Simulation summary

formula	symmetry	case	method	remark	computed band gap [eV]	observed
Ti2MnFeIr2Al2	P-4m2	-	HSE12	doubtful: the cell isn't fully relaxed	0.00	-
C18H14N2S4	P2_1/c	biaxial ε∥ = +1%, (100) plane	r2SCAN+D3(BJ)	-	2.42	-
BeNi2Si	P4/mmm	-	WC	-	0.00	-
CS2	P4_2/mnm	-	HSE06+D3	-	4.06	-
Sr2AgO2Br	R-3m	-	HSE06	-	4.20	-
HfTi2Cr2N5	R3m	-	HSE12	-	0.00	-
NiAl3	P6_3/mmc	-	r2SCAN	-	0.00	NiAl3 (Pnma): band gap 0 eV (metallic, no gap)
FeSi	Pm-3m	+0.5% biaxial strain in the (111) plane	PBEsol+DMFT	-	0.00	unstrained FeSi (B20 cubic chiral, P213): band gap 0.06 eV (single crystal, electrical resistivity)